Calculated properties

We ran r2SCAN+D4 on chalcopyrite GaAgSe2 and found that its heat of formation is -0.53 eV/atom. In the lab, it shows a formation enthalpy of -239.4 kJ/mol (298 K, EMF).
We ran r2SCAN meta-GGA on rhombohedral scandium indium tin carbide (Sc2In6SnC) (R-3m, rhombohedral) and found that its hyperbolic window width ΔE is 0.00 eV, its chroma in the L*a*b* color space is 1, its CIELAB lightness is 94, its colour coordinate a* is 0.00, its b* component in CIE L*a*b* color space is 0.00 and its plasma energy (minimum over polarisation directions) is 2.63 eV.
We ran HSE06 hybrid DFT on rhombohedral potassium niobium oxide (KNbO3) (R-3, rhombohedral) and found that its atomic volume is 15.2 Å³ per atom. Measurements on KNbO3 (P4mm) find a volume of 12.98 Å³/atom (diffraction).
When tetragonal palladium indium antimonide (Pd5InSb) (P4/mmm, tetragonal) is calculated with DFT (PBEsol), the electrical resistivity due to phonon scattering at 300 K along the least resistive direction is 10.75 μΩ·cm, the electrical resistivity anisotropy ratio (max/min) is 1.40, the resistivity due to phonon scattering at 77 K, calculated with Ziman's formula is 2.62 μΩ·cm, the phonon-limited (1/ρ)(dρ/dT) at T = 300 K is 0.348 % per K, the Drude transport lifetime τ_tr at T = 300 K is 32.9 fs and the plasma frequency (PBEsol) is 3.35 eV.
When orthorhombic Li2CO3 (Cmc21, orthorhombic) is calculated with r2SCAN meta-GGA (remark: without LO-TO splitting), the highest-frequency Γ mode without LO–TO splitting is 1496 cm-1. Experimentally, Li2CO3 (C2/c) has a highest zone-centre phonon of 1468 cm⁻¹ (powder, ATR infrared spectroscopy).
When tetragonal SrB2C2 (I4/mcm, tetragonal) is calculated with r2SCAN meta-GGA, the ion-clamped dielectric constant is 11.69, the lowest zone-centre optical mode frequency is 146 cm-1 and the highest zone-centre vibrational frequency including the LO shift is 1248 cm-1.
We ran r2SCAN meta-GGA on ZrNiSi (Pnma) and found that its v_F (rms) is 2.44 10⁵ m/s.
We ran r2SCAN+rVV10 on Rb4Au3Cl (Im-3m) and found that its mass per unit volume is 6.26 g cm⁻³, its energy relative to the most stable decomposition products is 36 meV atom⁻¹ and its atomisation energy per atom is 2.74 eV/atom.
We ran r2SCAN meta-GGA on tetragonal RbGa3 intermetallic (I-4m2, tetragonal) and found that its calculated Kane energy E_P of the lowest direct interband transition is 0.61 eV and its calculated blueshift of the optical absorption onset from the electronic band gap is 0.19 eV.
When triclinic Y2AsO4N3 (P-1, triclinic) is calculated with r2SCAN, of the electrons alone, at long wavelengths, the birefringence δ is 0.225 and the real part of the refractive index is 1.885.
We ran r2SCAN meta-GGA on hexagonal lithium silicide (Li3Si) (P63/mmc, hexagonal) and found that its magnetization M is 0.00 Bohr magnetons per atom.
When tetragonal Li2CuAl2 intermetallic (I41/amd, tetragonal) is calculated with DFT (PBEsol), the heat of formation is -0.07 eV/atom.
We ran r2SCAN meta-GGA on tetragonal Ca2HgZn2 intermetallic (I4/mmm, tetragonal) and found that its magnetization M is 0.00 Bohr magnetons per atom.
When tetragonal potassium magnesium hydride (K2MgH4) (I4/mmm, tetragonal) (carriers: holes) is calculated with PBEsol, with HSE06's band energies, the HSE06 valence-band density-of-states mass is 3.21 m_0.
When NaCrTe2 (P-3m1) is calculated with HSE06 hybrid DFT, the calculated direct band gap is 1.46 eV.
We ran r2SCAN+rVV10 on Cs2Si2Te5 (C2/c) and found that its magnetization M is 0.00 Bohr magnetons per atom.